With r2SCAN+rVV10, we obtain for K₁₆LiV₈Mn₇H₄₈ (Fm3̄m, cubic) a formation energy from the elements of -0.24 eV/atom.

With r2SCAN+rVV10, we obtain for Ag2CuSbO4 (P1) (remark: the magnetic order is undecided) a net spin moment of 0.07 μB/atom.

With r2SCAN+U, we obtain for Cd₃Co₃Fe₂O₁₂ (Ia3̄d, cubic) a formation energy from the elements of -1.19 eV/atom.

Calculations on Cr₂Ge₃O₁₀ (Cm, monoclinic) with r2SCAN+rVV10 yield a maximum local magnetic moment of 1.85 μ_B, a Js of 0.33 T and an energetic preference for ferromagnetism over the lowest-lying alternative ordering of 7 meV per magnetic atom.

Calculations on Fe3(PO4)(OH)6·3H2O (R3m) with r2SCAN+U+rVV10 yield a formation energy from the elements of -1.40 eV/atom.

Calculations on Al(AsF₆)F₂ (P1̄, triclinic) with DFT (r2SCAN) yield a theoretical density of 3.32 g/cm3, a ΔE vs. competing phases of 1 meV per atom and a cohesive energy Ec of 4.23 eV/atom.

With r2SCAN+rVV10, we obtain for Mg₃O₂Se (Cmc2₁, orthorhombic) a formation energy from the elements of -2.38 eV/atom.

Calculations on the (100) surface of Be2PN3 (Cmc21) with DFT (r2SCAN) yield a specific surface energy of 1.66 J/m^2.

Calculations on RuVO4 (I41md) with r2SCAN+U yield a theoretical density of 5.85 g/cm3, a ΔE vs. competing phases of 22 meV per atom and a density of states at the Fermi energy of 0.23 per eV per atom.

With r2SCAN+rVV10, we obtain for YCoGaTe₅ (P1, triclinic) a net spin moment of 0.00 μB/atom.

Calculations on BaNiSi₂O₆ (I4/mmm, tetragonal) with DFT-PBEsol yield a modulus of rigidity of 33.5 GPa and a Young modulus of 89 GPa.

With r2SCAN+DMFT at 600 K with a fixed double counting, we obtain for orthorhombic CoSe₂ (double counting: fixed, bands: r2scan, kelvin: 600) a magnetic-ion character at the poorer band edge in DMFT, set to 0 if gapless or if a wide band determines the gap of 0.00 %.

With DFT (r2SCAN), we obtain for Ag₅Au₃Si₂ (Pmma, orthorhombic) a formation energy from the elements of -0.03 eV/atom.

Calculations on Ba₄CeIr₂O₁₂ (R3̄m, rhombohedral) with hybrid DFT (HSE06) yield a calculated band gap of 2.10 eV.

With r2SCAN+rVV10, we obtain for Sr₂As (R3̄m, rhombohedral) a modulus of rigidity of 10 GPa and a Young modulus of 26 GPa.

With PBEsol+DMFT at 600 K with a fixed double counting, paramagnetic, we obtain for Fe₆NiRh₄Ga (P4/mmm, tetragonal) a gap in the paramagnetic DMFT spectral function of 0.0 eV, a largest equal-time local moment ⟨m_z²⟩^(1/2) from dynamical mean-field theory (DMFT) of 2.95 μ_B and a maximum single-axis long-lived local moment of the paramagnetic phase from DMFT of 2.79 μ_B.

With DFT (r2SCAN), we obtain for MnRu3 (Pmmn) a net spin moment of 0.00 μB/atom.

Calculations on LiNiO2 (I41/amd) with r2SCAN+U yield a calculated minimum direct band gap of 0.95 eV. In the lab, LiNiO2 (R-3m) shows a band gap of 0.4 eV (powder).

With DFT (r2SCAN), we obtain for Ni3CuAl3Si5 (R3m) a formation energy from the elements of -0.40 eV/atom.

Calculations on NbPSe (Immm) with r2SCAN+rVV10 yield a net spin moment of 0.00 μB/atom.

Calculations on Ni₂WAl (P1̄, triclinic) with DFT (r2SCAN) (remark: the magnetic order is undecided) yield a maximum local magnetic moment of 0.41 μ_B and a magnitude of the spin polarization at the Fermi level of 18 %.

Calculations on La₃Mn₂N₆ (I4/mmm, tetragonal) with DFT (r2SCAN) yield a maximum local magnetic moment of 2.20 μ_B, a Js of 0.00 T, a magnitude of the spin polarization at the Fermi level of 0.00 % and an energetic preference for ferromagnetism over the lowest-lying alternative ordering of -11 meV per magnetic atom.

With DFT (r2SCAN), we obtain for Ti₅TaC₅ (C2/m, monoclinic) a modulus of rigidity of 173 GPa and a Young modulus of 418 GPa.

Calculations on K₃Fe₂Co₄As₆ (C2/m, monoclinic) with DFT (r2SCAN) yield a maximum local magnetic moment of 2.66 μ_B, a Js of 0.00 T and a magnitude of the spin polarization at the Fermi level of 0.00 %.

With DFT (r2SCAN), we obtain for NbIn₅ (Cmcm, orthorhombic) (no spin) a theoretical density of 7.46 g/cm3, a cohesive energy Ec of 3.11 eV/atom and a density of states at the Fermi energy of 0.373 per eV per atom.

Calculations on the (0 0 1) facet of Ca₆Mg₃Al (P2₁/m, monoclinic) with DFT (r2SCAN) yield a work function of 2.99 eV.

With DFT (r2SCAN), we obtain for LuFe3 (R-3m) a calculated band gap of 0.00 eV.

Calculations on Cu₂SiO₄ (I4̄2m, tetragonal) with DFT (r2SCAN) yield a theoretical density of 4.56 g/cm3, a ΔE vs. competing phases of 118 meV per atom and a cohesive energy Ec of 5.02 eV/atom.

Calculations on W₂Fe₆C (Pmmm, orthorhombic) (double counting: fixed, kelvin: 600) with r2SCAN+DMFT at 600 K with a fixed double counting, paramagnetic yield a gap in the paramagnetic DMFT spectral function of 0.0 eV, a maximum single-axis long-lived local moment of the paramagnetic phase from DMFT of 1.99 μ_B and a largest equal-time local moment ⟨m_z²⟩^(1/2) from dynamical mean-field theory (DMFT) of 2.46 μ_B.

Calculations on beta-PbO (Pbcm, orthorhombic) with hybrid DFT (HSE06) yield a calculated minimum direct band gap of 3.26 eV. Measurements on PbO (P4/nmm) find a smallest direct gap of 2.84 eV (300 K, optical absorption).

Calculations on Cs₄Ag₂Ca₂F₁₁ (P4mm, tetragonal) with hybrid DFT (HSE06) yield an atomic volume of 20.2 Å³ per atom.

With r2SCAN+rVV10, we obtain for the (110) surface of TlInSe2 (I4/mcm) (remark: may be polar) a specific surface energy of 0.72 J/m^2.